First-principles data

- wurtzite-derived zinc silicon nitride: mBJ electron band mass 0.35 m0
- ZnSe (P63/mmc): rSCAN DOS within ~0.2 eV of E$_F$ 0.038 states/eV per atom
- NbWCaKO6 (F-43m, No. 216), under an applied pressure of 7.5 GPa: DFT (r2SCAN) mean atomic volume 12.1 Å3/atom
- Re2O4Cl5 (P1), +0.75% biaxial strain in the (001) plane: r²SCAN+rVV10 (remark: doubtful) orientationally averaged effective hole mass (harmonic average) 5.436 m0
- DyGaO3 (R3c): DFT (PBE) net magnetization 1.00 μ_B/atom
- NbAl (Cmmm): DFT (PBEsol) DOS within ~0.2 eV of E$_F$ 0.450 states/eV per atom, mean carrier speed at the Fermi energy 5.406 10⁵ m/s, VRH shear modulus G 74.72 GPa, Hill Young's modulus E$_H$ 193.1 GPa, Poisson's ratio from the Hill-averaged bulk and shear moduli 0.292, v$_L$ (polycrystal) 6.473 km s⁻¹
- CdMnSe2 (C2/m): DFT (PBE) net magnetization 0.00 μ_B/atom
- TiTaAl$_6$ (Cmmm, #65), biaxially strained by +3% in the (001) plane, cell otherwise fixed: PET-MAD-S 1.6 (machine-learned potential) strain energy per atom 24.46 meV/atom, half-trace of the in-plane stress tensor (compression negative) 7.832 GPa
- Ba$_2$NbSnO$_6$ (P4/mmm, #123): DFT-LDA (remark: doubtful) DOS within ~0.2 eV of E$_F$ 0.251 states/eV per atom
- KZnAs (P6$_3$mc, #186): AM05 mean atomic volume 29.2 Å3/atom; vs expt.: KZnAs (P63/mmc): volume 26.43 Å³/atom (diffraction)
- Hg$_2$Zn$_2$S$_3$Se (P3m1, #156): DFT (r2SCAN) K$_0$ 63 GPa
- ordered Cd$_{0.5}$Zn$_{0.5}$O (P3m1, #156): SCAN electron band mass 0.08 m0